MACE-MPA-0 (machine-learned potential) run on B2 PdIn finished: isotropic aggregate V_P = 3.636 km/s, S-wave velocity of the polycrystalline material = 1.517 km/s, Debye temperature (elastic) = 195.5 K
PBEsol run on zinc-blende GaAs (F-43m), +2% uniaxial strain along [111] (remark: without LO-TO splitting) finished: ω_max(Γ) = 261 cm^-1 [lab value: unstrained GaAs (F-43m): highest zone-centre phonon 268.2 cm⁻¹ (far-infrared ellipsometry)]
PBE run on tetragonal NiFe (P4/nmm) finished: volume per atom = 11.3 Å³/atom [lab value: NiFe (P4/mmm): volume 11.49 Å³/atom (diffraction)]
optB88-vdW run on orthorhombic W3MoC4 (Imm2), uniaxial strain ∥ [100]: -0.75% finished: density of states within about 0.2 eV of the Fermi energy = 0.156 states/eV per atom
LDA run on rhombohedral Pb3SiS8 (R-3m), -0.8% biaxial strain parallel to (0001) finished: volume per atom = 23.0 Å³/atom
HSE06 run on monoclinic KCuH2O2 (C2) finished: calculated E_g^dir = 4.531 eV
Stillinger-Weber (force field) run on trigonal CdZn5S6 (P3m1) finished: volume per atom = 20.6 Å³/atom
PET-OMAD-S (machine-learned potential) run on trigonal InAl2P3 (P3m1) finished: modulus of rigidity (Hill average) = 36.40 GPa, VRH-averaged elastic modulus E = 94.16 GPa, stiffness matrix element C11 = 131.4 GPa, stiffness matrix element C12 = 52.06 GPa, stiffness matrix element C13 = 43.01 GPa, stiffness matrix element C33 = 144.8 GPa
PET-MAD-S 1.6 (machine-learned potential) run on orthorhombic Hf2TiNbN4 (Imma), Imma chemical order, 62% hetero-pairs finished: volume per atom = 10.9 Å³/atom
r²SCAN run on Gd2O2Se (I4/mmm) finished: magnetic moment per atom = 2.80 μB/atom
PET-OMat-S (machine-learned potential) run on orthorhombic Ge2InSb3Se8 (C222) finished: volume per atom = 26.4 Å³/atom
PBE run on tetragonal PtNiGeSi (P4mm) (remark: without LO-TO splitting) finished: ω_max(Γ) = 288 cm^-1
rSCAN run on monoclinic Na2GaAlO4 (C2/m) finished: volume per atom = 9.8 Å³/atom
PBE run on monoclinic HfTiO4 (hafnium titanate) (C2/m), uniaxial strain ∥ [010]: +3% finished: calculated band gap = 2.72 eV [lab value: HfTiO4 (orthorhombic, Pbcn): optical gap 3.42 eV (film, annealed, indirect allowed transition, XPS Hf:Ti 0.38:0.62, optical absorption)]
HSE06@PBE run on rhombohedral MgCdSSe (R3m), uniaxial strain ∥ [0001]: -1.2% finished: calculated band gap = 2.59 eV
PBE run on rhombohedral TiSiC2 (R3m) finished: volume per atom = 11.9 Å³/atom
r²SCAN run on monoclinic Y2TaNbO8 (C2) finished: harmonic mean of the directional hole effective masses = 1.825 m_e
PBE run on trigonal HfSi2CGe2 (P3m1) (remark: doubtful: it includes the strain energy of another functional's geometry) finished: formation enthalpy = 0.17 eV atom⁻¹
HSE06@PBE run on rhombohedral AlInGa2S6 (R3), +1.8% shear, axes [0001] and [1-100] (remark: doubtful: the step to a band edge, which was taken from another method's bands, may not hold here) finished: calculated band gap = 1.86 eV
PBEsol run on rhombohedral Al3V3N8 (R3) finished: formation enthalpy = -0.91 eV atom⁻¹
HSE06@PBE run on rock-salt lithium iodide, -3% biaxial strain parallel to (001) finished: calculated E_g^dir = 5.580 eV [lab value: unstrained LiI (NaCl structure, Fm-3m): band gap 6.1 eV]
PBEsol run on orthorhombic TiTaSi4 (Amm2), -0.75% biaxial strain parallel to (001) finished: unit-cell parameter a = 3.549 Å, lattice constant b = 3.502 Å, unit-cell parameter c = 13.65 Å, density = 6.677 g cm⁻³, mean distance to the closest neighbouring atom = 2.489 Å, min. Si–1NN distance = 2.402 Å
rigid-ion Morse (force field) run on Ba4ZrSnO8 (C2/m) finished: frequency of the lowest Γ-point optical mode (negative values denote imaginary frequencies) = 82.41 cm^-1
PET-OMat-S (machine-learned potential) run on tetragonal TiNiSi2 (P4/mmm), +3% biaxial strain parallel to (001) finished: volume per atom = 13.2 Å³/atom
PBE+D3(BJ) run on monoclinic HfTiI8 (P2) finished: harmonic mean of the directional hole effective masses = 0.568 m_e
PET-OMat-S (machine-learned potential) run on Sn2GeSi (Pmm2), +1% biaxial strain in the (001) plane finished: energy relative to the unstrained structure = 1.431 meV per atom, mean in-plane normal stress in the tension-positive convention = 0.793 GPa
PBEsol run on hexagonal TiSiO4 (titanium orthosilicate) (P-6m2) (remark: doubtful) finished: effective mass of electrons = 6.32 m_e
PBE run on monoclinic FeCo2Te4 (C2/m), under an applied pressure of 2.5 GPa finished: first-shell Te bond distance (max.) = 2.634 Å, relative volume change = -3.144 %
PET-MAD-S 1.6+D3(BJ) (machine-learned potential) run on PbHfN2 (P3m1) (remark: doubtful: the cell is unstable against strain in DFT) finished: stiffness matrix element C11 = 164.4 GPa, stiffness matrix element C12 = 80.36 GPa, stiffness matrix element C13 = 10.35 GPa, stiffness matrix element C33 = 48.09 GPa, stiffness matrix element C44 = -5.72 GPa
PBE run on LuAlO3 (R3c) finished: formation enthalpy = -3.33 eV atom⁻¹
WC run on tetragonal Sr2TiZrO6 (P4/mmm), at the lattice parameters of Sr2HfZrO6 finished: calculated band gap = 1.63 eV
PET-OMAD-S (machine-learned potential) run on TiRh (P4/mmm), -3% biaxial strain in the (110) plane finished: energy relative to the unstrained structure = 18.61 meV per atom, mean in-plane normal stress in the tension-positive convention = -7.280 GPa